Simulation summary

HSE gives tetragonal VRe2O9 (space group P4/ncc, no. 130) a theoretical electronic band gap of 3.64 eV.

r²SCAN0 gives tetragonal GeMoO4 (space group I41md, no. 109) a theoretical electronic band gap of 1.73 eV.

HSE gives ferroelectric LiTaO3 (space group R3c) a theoretical electronic band gap of 5.43 eV. In the lab, it shows a band gap of 4.7 eV.

HSE predicts that Ca3Al2O6 (space group C2/m) has a theoretical electronic band gap of 5.22 eV.

HSE gives orthorhombic LiSrAs (space group Pnma, no. 62) a theoretical electronic band gap of 1.71 eV.

r²SCAN gives zinc blende aluminum monophosphide (space group F-43m, no. 216) a theoretical electronic band gap of 1.93 eV. As measured, AlP (F-43m) has a band gap of 2.5 eV (0 K).

HSE gives cubic PtGeTe (space group P213, no. 198) a theoretical electronic band gap of 0.50 eV.

HSE gives orthorhombic Sr2ScGaO5 (space group Ima2, no. 46) a theoretical electronic band gap of 4.51 eV.

HSE predicts that rock-salt LiCl (space group Fm-3m) has a theoretical electronic band gap of 7.78 eV. When it is measured, the band gap is 9.4 eV.

DD-RSH-CAM with spin-orbit coupling predicts that monoclinic strontium gallate (SrGa2O4) (space group C2, no. 5) has a theoretical electronic band gap of 6.62 eV. In the lab, SrGa2O4 (phase not stated) shows an optical gap of 4.7 eV (optical absorption).

G0W0 with spin-orbit coupling gives monoclinic sodium yttrium oxide (NaYO2) (space group C2/c, no. 15) a theoretical electronic band gap of 6.82 eV.

r²SCAN predicts that tetragonal cadmium oxyorthosilicate (Cd3SiO5) (space group P4/nmm, no. 129) has a theoretical electronic band gap of 1.54 eV.

r²SCAN+rVV10 gives hexagonal SrYSi4N7 (space group P63mc, no. 186) a theoretical electronic band gap of 3.44 eV.

GW (G0W0@r²SCAN) gives orthorhombic Rb3AuSn4 (space group Pmmn, no. 59) (start: r²SCAN) a theoretical electronic band gap of 1.21 eV.

HSE predicts that rhombohedral magnesium orthotellurate (Mg3TeO6) (space group R-3, no. 148) has a theoretical electronic band gap of 5.10 eV.

HSE predicts that trigonal cadmium metaarsenate (CdAs2O6) (space group P-31m, no. 162) has a theoretical electronic band gap of 4.20 eV.

HSE gives NaZnAs (space group P4/nmm) a theoretical electronic band gap of 1.22 eV.

r²SCAN gives orthorhombic Ti3AlB4 (space group Pmmm, no. 47) a theoretical electronic band gap of 0.00 eV.

r²SCAN+rVV10 predicts that monoclinic NaSbI4 (space group P2/c, no. 13) has a theoretical electronic band gap of 2.29 eV.

DD-RSH-CAM gives orthorhombic KScSiO4 (space group Pnma, no. 62) a theoretical electronic band gap of 8.15 eV.

r²SCAN+U predicts that ScMoO2 (space group C2/c) has a theoretical electronic band gap of 0.40 eV.

HSE gives monoclinic NaMgBO3 (space group C2/c, no. 15) a theoretical electronic band gap of 5.66 eV.

r²SCAN+rVV10 predicts that monoclinic Sn4TeS3 (space group Pm, no. 6) has a theoretical electronic band gap of 0.60 eV.

HSE predicts that orthorhombic GaAl2N3 (space group Cmc21, no. 36) has a theoretical electronic band gap of 4.78 eV. In the lab, GaAl2N3 (alloy, P63mc) shows a band gap of 4.87 eV (film, optical transmittance and reflectance).

HSE predicts that LiTl2InF6 (space group Fm-3m) has a theoretical electronic band gap of 5.14 eV.

HSE predicts that triclinic Ba3Te4O11 (space group P-1, no. 2) has a theoretical electronic band gap of 4.37 eV.

HSE gives double perovskite Sr2ScTaO6 (space group P21/c, no. 14) a theoretical electronic band gap of 5.12 eV.

HSE gives rhombohedral Tl3FeO6 (space group R-3, no. 148) a theoretical electronic band gap of 1.05 eV.

r²SCAN+U gives triclinic Ba4Fe4O11 (space group P1, no. 1) a theoretical electronic band gap of 0.69 eV.

DD-r²SCANH with spin-orbit coupling gives trigonal TlPt2S3 (space group P-3m1, no. 164) a theoretical electronic band gap of 1.45 eV.

HSE predicts that Li2MgZrO4 (space group I-4m2) has a theoretical electronic band gap of 4.71 eV.

HSE predicts that monoclinic MgZn3O4 (space group Cm, no. 8) has a theoretical electronic band gap of 3.06 eV. Experiment gives Mg0.25Zn0.75O (alloy, wurtzite, P63mc) a band gap of 3.8 eV (film, 300 K, optical absorption).